Calculated properties

sillimanite (Al2SiO5) in Pnma, +3% biaxial strain in the (100) plane / PBEsol / length of lattice vector a: 7.457 angstrom / lattice parameter b: 5.964 angstrom / lattice constant c: 7.743 angstrom / density: 3.126 g/cc / average nearest-neighbor distance: 1.699 angstrom / shortest center-to-vertex distance in the O coordination polyhedron: 1.593 angstrom; vs expt.: Al2SiO5 (Pnma): a = 7.681, b = 5.777, c = 7.488 Å (298 K, diffraction, on the paper's own axes); unstrained Al2SiO5 (sillimanite, Pnma): density = 3.241 g/cm³ (single crystal, 298 K)